Computed values

| Formula | Symmetry | Case | measured | Theory | Result |
|---|---|---|---|---|---|
| rhombohedral KNbO₃ | R3m | -0.5% uniaxial strain along [0001] | unstrained KNbO3 (Amm2): density 4.59 g/cm³ (298 K) | PBEsol | lattice constant a 5.663 Å; lattice constant c 6.911 Å; density 4.672 g/cm³; mean distance to the nearest neighbour 2.073 Å; shortest distance from Nb to its first shell of neighbours 1.904 Å; longest distance from Nb to its first shell of neighbours 2.105 Å |
| rock-salt ScN | Fm-3m | at 4 GPa | ScN (Fm-3m) at ambient pressure: volume 10.94 Å³/atom (diffraction) | r2SCAN | volume 11 Å³ per atom |